DFT results

Task: estimate the r2SCAN result for cubic ZrNbFe4 [F-43m].
Answer: plasma frequency 3.60 eV, rms Fermi velocity 2.86 ×10⁵ m/s, resistivity times mean free path 11.5 ×10⁻¹⁶ Ω m² and spin polarisation of current -1 %

Q: What does r2SCAN give for hexagonal Mg3NiAl3Si2 [P-62m]?
A: The interband ε2 (3 eV) is 29 and the interband ε2 (5 eV) is 6.8.

Task: estimate the r2SCAN result for tetragonal Co5Zn2GaB2 [P4/mbm].
Answer: absorption of a small sphere in water (400 to 700 nm) 20 μm²/μm³ and absorption of a small sphere in water (700 to 1350 nm) 6.1 μm²/μm³

Q: What does r2SCAN+U give for triclinic MnInF6 [P-1]?
A: The hole mass (at 15° from the normal to the bc plane) is 1.4 m_e, the hole mass (at 9° from [01−1]) is 4.4 m_e and the hole mass (at 6° from [111]) is 5.0 m_e.

Task: estimate the r2SCAN result for tetragonal LiSr8 [I4/mmm].
Answer: mean Bader basin volume (Li) 6.3 Å³ and mean Bader basin volume (Sr) 54.4 Å³

Task: estimate the r2SCAN result for orthorhombic La6IrAg5 [Cmmm].
Answer: formation energy -0.36 eV/atom

Task: estimate the r2SCAN result for rhombohedral YRh4CuSn2 [R-3m].
Answer: bulk modulus 149 GPa

Q: What does r2SCAN give for orthorhombic Pr2CuO4 [Cmce]?
A: The formation energy is -2.75 eV/atom.

Q: What does r2SCAN give for NbRh2Pt6 [C2/m]?
A: The magnetic moment is 0.11 μB/atom.

Q: What does r2SCAN give for HfCo7 [P4/mmm]?
A: The formation energy is 0.00 eV/atom.

Task: estimate the r2SCAN result for monoclinic Zr8O3N [C2/m].
Answer: electrons outside the atoms per formula unit 0.77

Task: estimate the r2SCAN result for tetragonal HfNi9Ge2 [P4/mmm].
Answer: mean Bader basin volume (Hf) 11.7 Å³, mean Bader basin volume (Ni) 11.3 Å³ and mean Bader basin volume (Ge) 12.5 Å³

Task: estimate the r2SCAN result for cubic Mg6Ni7Al16 [Fm-3m].
Answer: volume 14.8 Å³/atom

Task: estimate the r2SCAN+rVV10 result for monoclinic PaBr5 [P2_1/c].
Answer: mean Bader charge (Pa) 2.42 e and mean Bader charge (Br) -0.48 e

Q: What does r2SCAN+rVV10 give for triclinic C28H22N2Nd2O18 [P-1]?
A: The field gradient Vzz (N) is -4.93 ×10²¹ V/m², the field gradient's asymmetry (N) is 0.21, the quadrupole coupling size (N) is 2.44 MHz and the highest NQR line (N) is 1.96 MHz.

Task: estimate the r2SCAN+rVV10 result for C12H12N2O2S [P-1].
Answer: elastic constant (C44) 9.5 GPa, elastic constant (C55) 8.2 GPa, elastic constant (C66) 3.4 GPa, elastic constant (C14) 0.7 GPa, elastic constant (C15) -1.6 GPa and elastic constant (C16) 0.3 GPa

Task: estimate the r2SCAN+U result for triclinic Tl3UCl7 [P1].
Answer: nearest neighbours (U–Cl) 2.63 Å and nearest neighbours (Tl–Cl) 2.97 Å

Q: What does r2SCAN give for tetragonal GdPd2Si2 [I4/mmm]?
A: The theoretical band gap is 0.00 eV.

Q: What does r2SCAN give for MoAs2S [C2/m]?
A: The reflectance (450 nm) is 45 %, the reflectance (550 nm) is 45 %, the reflectance (633 nm) is 42 % and the reflectance (650 nm) is 42 %.

Task: estimate the r2SCAN result for monoclinic Mn13Ga9 [C2/m].
Answer: volume 14.8 Å³/atom

Q: What does r2SCAN give for hexagonal La10Si8N3 [P-62m]?
A: The permittivity at 633 nm (ε1) is 6.2 and the permittivity at 633 nm (ε2) is 16.

Q: What does r2SCAN+rVV10 give for NaGeBr3 [R3c]?
A: The volume is 29.6 Å³/atom.

Experimentally, Cu11Sb3 (Amm2) has a volume of 13.92 Å³/atom (diffraction).
Task: estimate the r2SCAN result for orthorhombic Cu11Sb3 [Amm2].
Answer: volume 14.0 Å³/atom

Q: What does r2SCAN+rVV10 give for Cs12O3Cl5 [P-62m]?
A: The states at the Fermi level per eV per atom of its element (O 2p) is 0.012 and the states at the Fermi level per eV per atom of its element (Cl 3p) is 0.003.